DFT results

At the SevenNet-l3i5 (machine-learned potential) level, Heusler VFe2Al (ε_biax = -1% in the (110) plane) (remark: without LO-TO splitting) shows a top zone-centre optical mode of 373 cm^-1.
According to PET-MAD-S 1.6 (machine-learned potential), TiW2NbSi4 (Pmm2) (remark: doubtful: it relaxed to a cell whose proportions differ from the given one's by over 8%; without LO-TO splitting) has a top zone-centre optical mode of 445 cm^-1.
At the PET-MAD-S 1.6 (machine-learned potential) level, intermetallic Au2CuAl (I-4m2, tetragonal) (remark: without LO-TO splitting) shows a top zone-centre optical mode of 217 cm^-1.
According to DFT-LDA, calcium aluminum antimonide (Ca2AlSb) (Amm2, orthorhombic) (remark: without LO-TO splitting) has a top zone-centre optical mode of 259 cm^-1.
According to MACE-MPA-0 (machine-learned potential), hafnium niobium titanium silicide (Hf2NbTi5Si8) (Pmm2, orthorhombic) (remark: without LO-TO splitting) has a top zone-centre optical mode of 369 cm^-1.
According to SevenNet-l3i5 (machine-learned potential), rock-salt hafnium nitride (remark: without LO-TO splitting) has a top zone-centre optical mode of 439 cm^-1.
At the DFT-LDA level, zinc-blende InAs (F-43m) (+1.5% uniaxial strain along [111], other dimensions held) (remark: without LO-TO splitting) shows a top zone-centre optical mode of 211 cm^-1. In experiments on unstrained InAs (zinc blende, F-43m), the highest zone-centre phonon is 217.3 cm⁻¹ (300 K, Raman).
At the rigid-ion Morse (force field) level, ordered Sn0.5Ge0.5O2 (Cmmm, orthorhombic) (shear strain of +2.25% between the [100] and [001] directions) (remark: without LO-TO splitting) shows a top zone-centre optical mode of 919 cm^-1.
According to PET-OMat-S (machine-learned potential), intermetallic MnCoNi6 (Pmm2, orthorhombic) (remark: without LO-TO splitting) has a top zone-centre optical mode of 288 cm^-1.
At the PET-OMAD-S+D3(BJ) (machine-learned potential) level, Mg2SnSiN4 (I-4, tetragonal) (remark: without LO-TO splitting) shows a top zone-centre optical mode of 774 cm^-1.
At the PET-OMat-S (machine-learned potential) level, corundum-type gallium oxide (ε_biax = +1% in the (0001) plane) (remark: without LO-TO splitting) shows a top zone-centre optical mode of 630 cm^-1. When Ga2O3 (corundum, R-3c) is measured, the highest zone-centre phonon is 686.7 cm⁻¹ (film, Raman scattering).
At the PET-MAD-S 1.6+D3(BJ) (machine-learned potential) level, Ca2SnZrO6 (Fm-3m) (at 15 GPa) (remark: without LO-TO splitting) shows a top zone-centre optical mode of 1001 cm^-1.